{"formula": "tetragonal double perovskite AuAgCs2Cl6", "case": "+0.8% strain applied along the [001] axis", "xc": "rSCAN", "calculated E_gap [eV]": 0.64}
{"formula": "RaCaScSbO6", "sg": "F-43m", "xc": "HSE06", "calculated E_gap [eV]": 5.39}
{"formula": "Ni2Ru3Mo", "sg": "Amm2", "case": "-2% strain applied along the [100] axis", "xc": "rev-vdW-DF2", "calculated E_gap [eV]": 0.00}
{"formula": "CdSb2S4", "sg": "R-3m", "xc": "SCAN0", "calculated E_gap [eV]": 2.00}
{"formula": "C14H14B2N2O12Pt", "sg": "P-1", "case": "at 3 GPa", "xc": "rVV10", "calculated E_gap [eV]": 1.26}
{"formula": "Sc2O2Se", "sg": "Immm", "xc": "r²SCAN", "calculated E_gap [eV]": 2.47}
{"formula": "Ni2YbAs2", "sg": "I4/mmm", "xc": "rSCAN", "remark": "4f levels left out", "calculated E_gap [eV]": 0.00}
{"formula": "IrCaNaH6", "sg": "P4/nmm", "case": "ε_biax = +1.6% in the (001) plane, all other strains zero", "xc": "LDA", "calculated E_gap [eV]": 3.22}
{"formula": "TiKSe2", "sg": "C2/c", "xc": "HSE06", "calculated E_gap [eV]": 1.85}
{"formula": "In6Mg2SrBa", "sg": "C222", "case": "ε_biax = -4.5% in the (001) plane", "xc": "LDA", "calculated E_gap [eV]": 0.00}
{"formula": "InSc3YN5", "sg": "Imm2", "xc": "LDA", "calculated E_gap [eV]": 0.48}
{"formula": "HfBi2CaO6", "sg": "P-6m2", "xc": "B3PW91", "calculated E_gap [eV]": 2.23}
{"formula": "ordered GaP0.6As0.4", "sg": "C2", "expt.": "GaP0.6As0.4 (alloy, F-43m): band gap = 2.1 eV (300 K)", "xc": "GLLB-SC", "calculated E_gap [eV]": 2.13}
{"formula": "C2H10N2OTe3W", "sg": "P2_1/c", "xc": "HSE06+D3", "calculated E_gap [eV]": 1.91}
{"formula": "CO2 (carbon dioxide)", "sg": "Cmce", "case": "at 1 GPa", "xc": "HSE06", "calculated E_gap [eV]": 8.52}
{"formula": "Sn4SSe6Te", "sg": "P3m1", "xc": "HISS", "calculated E_gap [eV]": 0.00}
{"formula": "AlKSe2", "sg": "I4/mcm", "case": "ε_biax = +1.2% in the (001) plane", "xc": "HSE06", "calculated E_gap [eV]": 3.90}
{"formula": "TaLaMgBaO6", "sg": "F-43m", "xc": "B1WC", "calculated E_gap [eV]": 5.00}
{"formula": "thortveitite-type scandium disilicate", "case": "at 7.5 GPa", "xc": "GLLB-SC", "calculated E_gap [eV]": 8.13}
{"formula": "C2HgN2O2", "sg": "Cmce", "case": "at 4.5 GPa", "expt.": "C2HgN2O2 (Cmce) at ambient pressure: optical gap = 4.4 eV (optical measurement)", "xc": "CAM-B3LYP", "calculated E_gap [eV]": 7.93}
{"formula": "CrSnInCl6", "sg": "P3", "case": "[1-100], [11-20] shear strain component = +1.5%", "xc": "HSE06", "calculated E_gap [eV]": 2.74}
{"formula": "TlBiF6", "sg": "R-3", "xc": "revTPSS", "calculated E_gap [eV]": 2.71}
{"formula": "Mg2Sn3Se2Te3", "sg": "Immm", "case": "ε_biax = +1.5% in the (001) plane, all other strains zero", "xc": "LDA", "calculated E_gap [eV]": 0.39}
{"formula": "PtLa4Se3", "sg": "Cmmm", "case": "uniaxial ε_[010] = +1%, ε_⊥ = 0", "xc": "GGA-PBEsol", "calculated E_gap [eV]": 0.00}
{"formula": "VZr2HfN4", "sg": "Cm", "xc": "HISS", "calculated E_gap [eV]": 0.00}
{"formula": "TiAl2BaO6", "sg": "R-3", "case": "R-3 configuration, 33% heteroatomic pairs", "xc": "HSE06", "calculated E_gap [eV]": 2.02}
{"formula": "AgMoZr2", "sg": "P4/mmm", "xc": "HSE06", "calculated E_gap [eV]": 0.00}
{"formula": "Rb2SBr4", "sg": "I4/mmm", "case": "[100], [001] shear strain component = +3%", "xc": "evGW@r2SCAN", "calculated E_gap [eV]": 5.12}
{"formula": "C16H4I4Sb4", "sg": "P-1", "case": "at 1.5 GPa", "xc": "HSE06+D3(BJ)", "remark": "doubtful", "calculated E_gap [eV]": 0.58}
{"formula": "Pd2CaSrO6", "sg": "Amm2", "case": "uniaxial ε_[010] = -2.4%, ε_⊥ = 0", "xc": "PBEsol+DMFT", "calculated E_gap [eV]": 1.77}
{"formula": "MoCr2Se4Te2", "sg": "P3m1", "case": "at 1.5 GPa", "xc": "HSE06", "remark": "not the ground state; doubtful", "calculated E_gap [eV]": 0.00}
{"formula": "Sn3Ba8GeP8", "sg": "P1", "case": "ε_biax = -2.4% in the (001) plane, all other strains zero", "xc": "HSEsol", "calculated E_gap [eV]": 0.74}